Computed values

- C6H4S4 (P21/c), at 6 GPa: HSE06+D3(BJ) cell volume per atom 10.7 Å3/atom; vs observed: C6H4S4 (P21/c) at ambient pressure: volume = 13.96 Å³/atom (150 K, diffraction)
- Pt5S8Se2 (P-3m1), +3% uniaxial strain along [1-100]: sX-LDA calculated E_g (direct) 0.825 eV
- TaCoS5 (Cmcm): LDA electronic DOS in a window of about ±0.4 eV centered on the Fermi energy 0.727 states/eV per atom
- Cd2Be6S5Te3 (P3m1): PET-MAD-S 1.6 (machine-learned potential) G_H 30.81 GPa, E_Hill 79.63 GPa, elastic stiffness coefficient c11 98.46 GPa, elastic stiffness coefficient c12 39.06 GPa, elastic stiffness coefficient c13 39.65 GPa, elastic stiffness coefficient c33 152.4 GPa
- Ca5Ga4Pb (P4/mmm): HSE06 electronic DOS in a window of about ±0.2 eV centered on the Fermi energy 0.344 states/eV per atom
- ordered Mg0.5Zn0.5HfPt2 (R-3m), +1.2% [0001] uniaxial strain: vdW-DF-cx electronic DOS in a window of about ±0.2 eV centered on the Fermi energy 0.496 states/eV per atom
- Pd6PbSb (P4/mmm): WC electronic DOS in a window of about ±0.2 eV centered on the Fermi energy 0.485 states/eV per atom
- Ba2Ca2Au4BiSb3 (Cm): N12 (remark: doubtful: it includes the strain energy of another functional's geometry) formation energy -0.71 eV/atom
- C15H10Se2 (P-1): r²SCAN+D3(BJ) formation energy 0.05 eV/atom
- La2PbZrO6 (R3): HSE06 calculated density 6.826 g/cm3, average nearest-neighbor distance 2.198 Å, lattice parameter along the a axis 6.020 Å, c-axis lattice parameter 15.63 Å, ⟨d⟩ from the Zr site to its 6 NNs 2.122 Å
- D022 vanadium trialuminide: HSE06 electronic DOS in a window of about ±0.2 eV centered on the Fermi energy 0.137 states/eV per atom
- AgNCO (R3m): vdW-DF-cx (remark: doubtful: it relaxed to a cell whose proportions differ from the given one's by over 8%) cell volume per atom 14.2 Å3/atom